Calculated properties

We ran r²SCAN+U on NiNa2SiO4 (space group Pc) and found that its largest atomic moment is 1.66 μB, its magnetisation is 0.00 T and its lead of parallel spins over the best other order is -1 meV per magnetic atom. We ran r2SCAN on CrTiH4 (space group C2/m) and found that its largest atomic moment is 2.60 μB, its magnetisation is 0.00 T, its size of the spin polarisation at Fermi level is 0.0 % and its lead of parallel spins over the best other order is -341.8 meV per magnetic atom. When Co2V3O10 (space group P-1) is calculated with r2SCAN, the largest atomic moment is 0.61 μB, the magnetisation is 0.08 T, the size of the spin polarisation at Fermi level is 95 % and the lead of parallel spins over the best other order is 63 meV per magnetic atom. We ran r²SCAN+U on MoWO3 (space group R3c) and found that its largest atomic moment is 1.64 μB and its magnetisation is 0.00 T. We ran r²SCAN+rVV10 on CuUPO (space group P4/nmm) and found that its largest atomic moment is 1.75 μB, its magnetisation is 0.00 T and its lead of parallel spins over the best other order is -187 meV per magnetic atom. Measurements on it find an ordered moment of 2.42 μB (for U, 2 K, neutron powder diffraction). We ran r²SCAN+U on NiAlF6 (space group R-3) and found that its largest atomic moment is 2.27 μB, its magnetisation is 0.00 T and its lead of parallel spins over the best other order is -3 meV per magnetic atom. When RuK2SbO6 (space group R-3) is calculated with r2SCAN, the largest atomic moment is 1.59 μB and the magnetisation is 0.23 T. When Na3CoF6 (space group P-1) is calculated with r²SCAN+U, the largest atomic moment is 3.16 μB, the magnetisation is 0.00 T and the lead of parallel spins over the best other order is -1 meV per magnetic atom. When CrBaO3 (space group R-3m) is calculated with r2SCAN, the largest atomic moment is 1.73 μB, the magnetisation is 0.00 T, the size of the spin polarisation at Fermi level is 0.0 % and the lead of parallel spins over the best other order is -4 meV per magnetic atom. We ran r2SCAN on Rh5Mg4Gd (space group P4/m) and found that its largest atomic moment is 7.02 μB, its magnetisation is 0.52 T, its size of the spin polarisation at Fermi level is 1 % and its lead of parallel spins over the best other order is 2 meV per magnetic atom. When UBr2Cl (space group P21/m) is calculated with r²SCAN+rVV10 (remark: the magnetic order is undecided), the largest atomic moment is 2.76 μB, the magnetisation is 0.31 T and the lead of parallel spins over the best other order is 0.0 meV per magnetic atom. We ran r²SCAN+U+rVV10 on AlMnBr5 (space group C2/c) and found that its largest atomic moment is 4.50 μB, its magnetisation is 0.00 T and its lead of parallel spins over the best other order is -11 meV per magnetic atom. We ran r²SCAN+U on MnLiPO4 (space group Pna21) and found that its largest atomic moment is 4.12 μB, its magnetisation is 0.00 T and its lead of parallel spins over the best other order is -3 meV per magnetic atom. Experiment gives MnLiPO4 (olivine, Pnma) an ordered moment of 5.2 μB (for Mn, neutron diffraction). When Tl3Mg3Gd2 (space group Cmmm) is calculated with LDA, the largest atomic moment is 7.05 μB, the magnetisation is 0.00 T, the size of the spin polarisation at Fermi level is 0.0 % and the lead of parallel spins over the best other order is -11 meV per magnetic atom. When Pt2RhCo2 (space group P41212) is calculated with r2SCAN, the largest atomic moment is 2.21 μB, the magnetisation is 1.06 T, the size of the spin polarisation at Fermi level is 58 % and the lead of parallel spins over the best other order is 151 meV per magnetic atom. When GdCl2 (space group P2/c) is calculated with r²SCAN+rVV10, the largest atomic moment is 7.27 μB, the magnetisation is 0.00 T, the size of the spin polarisation at Fermi level is 0.0 % and the lead of parallel spins over the best other order is -29 meV per magnetic atom. When PtCo4 (space group P63/mmc) is calculated with r2SCAN, the largest atomic moment is 2.03 μB, the magnetisation is 1.52 T, the size of the spin polarisation at Fermi level is 52 % and the lead of parallel spins over the best other order is 43 meV per magnetic atom. When FeCd2O4 (space group Pbam) is calculated with r²SCAN+U, the largest atomic moment is 3.45 μB, the magnetisation is 0.57 T, the size of the spin polarisation at Fermi level is 100 % and the lead of parallel spins over the best other order is 15 meV per magnetic atom. We ran PBEsol on Li3Mg2Cr3O8 (space group F222) and found that its largest atomic moment is 2.26 μB, its magnetisation is 0.00 T and its lead of parallel spins over the best other order is -90 meV per magnetic atom. When ScCrFeSi2 (space group I-4m2) is calculated with r2SCAN, the largest atomic moment is 2.06 μB, the magnetisation is 0.00 T, the size of the spin polarisation at Fermi level is 0.0 % and the lead of parallel spins over the best other order is -39 meV per magnetic atom. When Co7Se8 (space group P-3m1) is calculated with r2SCAN (remark: the magnetic order is undecided), the largest atomic moment is 2.03 μB, the magnetisation is 0.08 T, the size of the spin polarisation at Fermi level is 11 % and the lead of parallel spins over the best other order is -2 meV per magnetic atom. We ran r2SCAN on Co2NaO4 (space group Pmmn) (remark: the magnetic order is undecided) and found that its largest atomic moment is 0.39 μB, its magnetisation is 0.00 T, its size of the spin polarisation at Fermi level is 0.0 % and its lead of parallel spins over the best other order is -1 meV per magnetic atom. When Na0.5CoO2 (alloy, Pmmn) is measured, the ordered moment is 0.34 μB (for Co, Co1 site (larger moment), low temperature, neutron diffraction). When NiSbO4 (space group I41md) is calculated with r2SCAN, the largest atomic moment is 1.01 μB, the magnetisation is 0.19 T, the size of the spin polarisation at Fermi level is 100 % and the lead of parallel spins over the best other order is 48 meV per magnetic atom. We ran r²SCAN+U on Rh2NiO4 (space group Imma) and found that its largest atomic moment is 1.63 μB, its magnetisation is 0.00 T and its lead of parallel spins over the best other order is -5.1 meV per magnetic atom.